Calculated properties

| compound | space group | case | functional | remark | result | experiment |
|---|---|---|---|---|---|---|
| niobium(III) nitride | I4₁md, #109 | +1.2% equibiaxial strain in (001) | mBJ | - | calculated E_g^dir 0.768 eV | - |
| BaHgO2 | P63/mmc | - | PBEsol | - | calculated E_g^dir 2.446 eV | - |
| 2H-gallium(III) antimonide | - | - | HISS | - | calculated E_g^dir 0.923 eV | GaSb (P63mc): band gap 0.84 eV (nanostructure, monochromated valence EELS onset) |
| boron monoselenide | R3̄m, #166 | -0.8% equibiaxial strain in (0001) | GW (G₀W₀@r2SCAN) | doubtful: the cell may not be fully relaxed | calculated E_g^dir 4.318 eV | - |
| zirconium orthogermanate | Pmn2₁, #31 | at the lattice parameters of TiGeO₄ | PBEsol | - | calculated E_g^dir 2.774 eV | - |
| yttrium orthotantalate | I4̄m2, #119 | at the lattice parameters of ScTaO₄ | DD-r2SCANH | - | calculated E_g^dir 5.698 eV | unstrained YTaO4 (C2/c): band gap 5.0 eV (transmittance) |
| GaY₂Lu₃N₆ | P6̄m2, #187 | - | HSE06 | - | calculated E_g^dir 2.157 eV; hole effective mass (harmonic mean over directions) 0.332 m_0 | - |
| magnesium monoxide | P3m1, #156 | strained +2.4% in shear between [11̄00] and [112̄0] | revPBE0 | - | calculated E_g^dir 6.033 eV | unstrained MgO (NaCl type, Fm-3m): band gap 8.0 eV |